{"compound": "RbKCd2As2", "space_group": "P-3m1", "system": "(11-20) surface, 4.5 Å film", "method": "HISS", "remark": "doubtful: it includes the strain energy of another functional's geometry", "surface energy [J/m2]": 0.38}
{"compound": "Lu₄Zr₃O₁₂", "space_group": "#2", "system": "neutral vacancy on the oxygen sublattice (V(O)) (site 6 of 6), 38-atom supercell", "method": "HSE", "computed widest gap near the Fermi level [eV]": 3.661, "computed gap between filled and empty levels [eV]": 2.007}
{"compound": "CsK₃Te₂Cl₈I₄", "space_group": "#115", "method": "RS-DDH", "onset of strong absorption (10 per μm) [eV]": 3.643, "reflectance at 589 nm [%]": 12.88, "refractive index at 589 nm": 2.120, "extinction coefficient at 589 nm": 0.000, "refractive index at 193 nm": 1.480, "extinction coefficient at 193 nm": 0.915}
{"compound": "ZrS₂I₂", "space_group": "#12", "system": "neutral antisite iodine on the sulfur sublattice (I(S)) (site 1 of 2), relative to the pure elements, supercell of 30 atoms", "method": "rVV10", "defect formation energy [eV]": 0.69}
{"compound": "TiNi9Sb2", "space_group": "P4/mmm", "system": "neutral Ti vacancy, 48-atom cell, from the pure elements", "method": "r²SCAN", "defect formation energy [eV]": 3.43}
{"compound": "ScNi₃Ga₂", "space_group": "#194", "method": "SCAN+rVV10", "density of states within about 0.4 eV of the Fermi level [states/eV per atom]": 0.459}
{"compound": "Hf₆In₂N", "space_group": "#225", "system": "neutral vacancy on the hafnium sublattice (V(Hf)), 36-atom supercell", "method": "HLE17", "density of states within about 0.4 eV of the Fermi level [states/eV per atom]": 0.866}
{"compound": "TiTaNbIr", "space_group": "F-43m", "system": "(110) surface, 13.4 Å film", "method": "GGA-PBEsol", "density of states within about 0.2 eV of the Fermi level [states/eV per atom]": 0.904}
{"compound": "Fe₂CoSn₃", "space_group": "#65", "system": "gallium atom occupying a cobalt lattice site (Ga(Co)), 1 in every 6 substituted", "method": "PBEsol+DMFT", "largest lasting moment of a d shell in the paramagnet [μB]": 1.743, "largest instantaneous moment of a d shell [μB]": 2.272}
{"compound": "TaMo4N5", "space_group": "Amm2", "system": "neutral N interstitial, 50-atom cell, from the pure elements", "method": "PET-OMat-S (machine-learned potential)", "defect formation energy [eV]": 4.04}
{"compound": "VGeO₄(110) surface", "space_group": "#109", "system": "slab thickness = 4.4 Å", "method": "mBEEF", "electron affinity [eV]": 5.48}
{"compound": "BaAlSiF(100) surface", "space_group": "#129", "system": "slab thickness = 16.8 Å", "method": "r²SCAN", "mean distance to the nearest neighbour [Å]": 2.545, "distance between the film's outermost nuclei [Å]": 15.04, "shortest distance between two atoms [Å]": 2.430}
{"compound": "Pt2SSe3", "system": "In substituting for Pt (next to 6 Se) in a sheet, 1 in 12", "method": "EV93", "remark": "doubtful: the moment doesn't fit the electron count, so bands are partly filled on this k-mesh", "net spin moment of the cell [μB]": 0.792, "largest spin moment on one atom [μB]": 0.087}
{"compound": "silicon dioxide", "space_group": "#182", "system": "tellurium atom occupying a silicon lattice site (Te(Si)), 1 in every 12 substituted", "method": "GGA-PBEsol", "substitution energy [eV]": 7.03}
{"compound": "Ba₂P", "space_group": "#64", "method": "rev-vdW-DF2", "density of states within about 0.4 eV of the Fermi level [states/eV per atom]": 0.573}
{"compound": "InAlTe₃(010) surface", "space_group": "#9", "system": "slab thickness = 19.3 Å", "method": "PBEsol+D3(BJ)", "electron affinity [eV]": 4.10}
{"compound": "In2Ga3P4As", "space_group": "Cm", "method": "GGA-PBEsol", "volume [Å³/atom]": 22.6}
{"compound": "pseudobrookite-type aluminium titanate", "system": "scandium atom occupying a titanium lattice site (Sc(Ti)), 1 in every 6 substituted", "method": "r²SCAN", "lattice constant a [Å]": 3.616, "lattice constant b [Å]": 9.379, "lattice constant c [Å]": 9.658, "mean distance from the doped site to its 6 nearest neighbours [Å]": 2.067, "change in volume per atom [%]": 0.871}
{"compound": "Nb₂Ru(112̄0) surface", "space_group": "#164", "system": "slab thickness = 9.0 Å", "method": "vdW-DF2", "work function [eV]": 4.18}
{"compound": "alpha-osmium tetraphosphide(010) surface", "space_group": "#14", "system": "slab thickness = 9.3 Å", "method": "r²SCAN+SOC", "remark": "doubtful: it includes the strain energy of another functional's geometry", "surface energy [J/m2]": 1.64}
{"compound": "BZO", "space_group": "#140", "system": "silicon atom occupying an oxygen lattice site (Si(O)) (4-fold site), 1 in every 24 substituted", "method": "HSE", "computed widest gap near the Fermi level [eV]": 1.675, "computed gap between filled and empty levels [eV]": 1.611, "net spin moment of the cell [μB]": 2, "largest spin moment on one atom [μB]": 0.745, "measured": "undoped BaZrO3 (cubic perovskite, Pm-3m): band gap 4.8 eV (powder, UV-visible spectroscopy)"}
{"compound": "Rh₃Bi₂S₂", "space_group": "#166", "system": "neutral vacancy on the rhodium sublattice (V(Rh)), 28-atom supercell", "method": "r²SCAN+SOC", "density of states within about 0.4 eV of the Fermi level [states/eV per atom]": 0.515}
{"compound": "TiTa2Ru4Al", "space_group": "R-3m", "system": "(11-20) surface, 6.5 Å film", "method": "HSE", "density of states within about 0.2 eV of the Fermi level [states/eV per atom]": 0.515}
{"compound": "WNi₂Cu", "space_group": "#123", "method": "SevenNet-l3i5 (machine-learned potential)", "volume [Å³/atom]": 12.4}